DFT results

We ran r²SCAN on Ti₃NaN₄ (space group Pmmm) and found that its elastic shear modulus is 174 GPa and its Young's modulus E is 420 GPa.

Experiment gives K3Sb (Fm-3m) a volume of 38.29 Å³/atom (diffraction). When cubic K₃Sb is calculated with r2SCAN+rVV10, the volume per atom is 37 A^3/atom.

When InHgMg (space group Pmma) is calculated with r2SCAN, from the optical spectrum, the conduction-electron plasma energy is 7.31 eV.

When BeIn2F4 (space group Pnma) is calculated with r²SCAN, the energy relative to competing phases is 21 meV/atom.

When TiTaRe2 (space group Fm-3m) is calculated with r2SCAN, fully quasi-harmonic, the r2SCAN full-QHA average linear CTE at room temperature is 5.2 ppm/K.

We ran r²SCAN on Rh₃Ru₃Ge₈ (space group C2) and found that its spin polarization of the current (negative for minority spin) is 0.0 %, its min. plasma freq. over all directions is 1.79 eV, its max. eigenvalue of the ω_p tensor is 2.28 eV, its resistivity × mean free path (ρλ) is 31.6 10⁻¹⁶ Ω m², its product of bulk resistivity and mean free path along the most favourable axis is 26.3 10⁻¹⁶ Ω m² and its highest ρλ among the transport axes is 38.6 10⁻¹⁶ Ω m².

When Li₃LuB₂O₆ (space group P-3) is calculated with r2SCAN, of the electrons alone, at long wavelengths, the refractive index n is 1.694 and the birefringence is 0.052.

We ran isotropic Eliashberg theory in PBEsol on PbAuNa₂ (space group F-43m) and found that its superconducting transition temperature from isotropic Eliashberg theory is 0.3 K.